In experiments on CsGaS2 (C2/c), the volume is 30.83 Å³/atom (diffraction).
Q: What does PBE+D3(BJ) give for CsGaS2-mC16?
A: The volume is 31.4 Å³ per atom.

Task: estimate the PET-OMat-S (machine-learned potential) result for ordered Hf0.25Zr0.5Ti0.25N in P4/mmm.
Answer: volume 11.5 Å³ per atom

Q: What does ADP (force field) give for Cu1 Ta1 in R-3m (remark: doubtful: it relaxed to a cell whose proportions differ from the given one's by over 8%)?
A: The volume is 16.0 Å³ per atom.

Q: What does DFT-PBEsol give for As1 Ga1 In1 N1 in P3m1?
A: The volume is 18.8 Å³ per atom.

Task: estimate the DFT-PBEsol result for Ni1 Pt1 Si2 in Pmc21.
Answer: volume 13.3 Å³ per atom

As measured, PbS (Fm-3m) has a volume of 25.98 Å³/atom (200 K, diffraction).
Q: What does DFT-PBEsol give for galena (lead sulphide)?
A: The volume is 25.6 Å³ per atom.

Q: What does DFT-PBEsol give for Mo1 Nb1 S4 in Pmn21?
A: The volume is 17.4 Å³ per atom.

Task: estimate the DFT-PBE result for sulvanite-type Cu3TaS4 in P-43m.
Answer: volume 21.5 Å³ per atom

Task: estimate the SevenNet-0 (machine-learned potential) result for Sc8 Te1 in P-62m.
Answer: volume 24.4 Å³ per atom

Q: What does DFT-PBEsol give for Al4 As2 Ga1 In1 P4 in C2?
A: The volume is 21.9 Å³ per atom.

Task: estimate the PET-OMAD-S (machine-learned potential) result for GaAlSbAs in I212121.
Answer: volume 25.6 Å³ per atom

Task: estimate the DFT-PBEsol result for YAgTe2 in P-421m.
Answer: volume 28.0 Å³ per atom

Q: What does EAM (force field) give for NiCu3 in R-3m?
A: The volume is 11.7 Å³ per atom.

Q: What does PET-MAD-S 1.6 (machine-learned potential) give for Cd4 F3 H5 in P-43m?
A: The volume is 11.9 Å³ per atom.

Task: estimate the DFT-r2SCAN result for ordered Ga0.5Al0.5P0.5Sb0.5 in R3m.
Answer: volume 24.7 Å³ per atom

Q: What does PET-MAD-S 1.6 (machine-learned potential) give for C1 N2 Zr3 in Fmmm?
A: The volume is 12.5 Å³ per atom.

In the lab, K3SbSe4 (R3c) shows a volume of 31.74 Å³/atom (diffraction).
Task: estimate the DFT-r2SCAN result for K3SbSe4 (potassium tetraselenoantimonate) in R3c.
Answer: volume 32.7 Å³ per atom

Task: estimate the DFT-PBEsol result for ordered In0.5Ga0.1Al0.4P in Pm.
Answer: volume 22.8 Å³ per atom

Experimentally, ZnGeN2 (Pna21) has a volume of 11.40 Å³/atom (diffraction).
Task: estimate the DFT-PBE result for ZnGeN2 (zinc germanium dinitride) in P21/c.
Answer: volume 12.4 Å³ per atom

Q: What does DFT-PBEsol give for MnFeAl2Sn2 in P-4m2?
A: The volume is 16.6 Å³ per atom.

Q: What does DFT-PBEsol give for Al6 As1 P3 Sb2 in C2?
A: The volume is 23.5 Å³ per atom.

In the lab, BaAu5 (P6/mmm) shows a volume of 21.23 Å³/atom (diffraction).
Task: estimate the PET-OMAD-S (machine-learned potential) result for BaAu5 in P6/mmm.
Answer: volume 22.3 Å³ per atom

Task: estimate the DFT-PBEsol result for ordered Hg0.2Mg0.8Te in I-4.
Answer: volume 33.6 Å³ per atom

Experimentally, GaP (F-43m) has a volume of 20.24 Å³/atom (diffraction).
Task: estimate the rSCAN result for zinc-blende gallium(III) phosphide in F-43m.
Answer: volume 20.5 Å³ per atom

Q: What does PBE+D3(BJ) give for Bi1 S1 Sb1 Se2 in R3m?
A: The volume is 26.3 Å³ per atom.

Experiment gives Cu (Fm-3m) a volume of 11.81 Å³/atom (diffraction).
Task: estimate the DFT-PBEsol result for hcp copper.
Answer: volume 11.4 Å³ per atom

Q: What does PET-MAD-S 1.6+D3(BJ) (machine-learned potential) give for Bi2 Se1 Te2 in R3m?
A: The volume is 32.7 Å³ per atom.

Task: estimate the CHGNet 0.3.0 (machine-learned potential) result for Ba2TiSnO6 in Fm-3m.
Answer: volume 13.9 Å³ per atom

Q: What does DFT-PBEsol give for Pd1 Pt1 Te4 in P21/c?
A: The volume is 24.0 Å³ per atom.

Q: What does DFT-PBE give for L1₀-ordered AgAu?
A: The volume is 17.8 Å³ per atom.

Q: What does MACE-MPA-0 (machine-learned potential) give for ordered CsBr0.5Cl0.5 in R-3m?
A: The volume is 46.5 Å³ per atom.

Task: estimate the SevenNet-0+D3(BJ) (machine-learned potential) result for O6 Sn1 Sr2 Zr1 in I4/m.
Answer: volume 13.8 Å³ per atom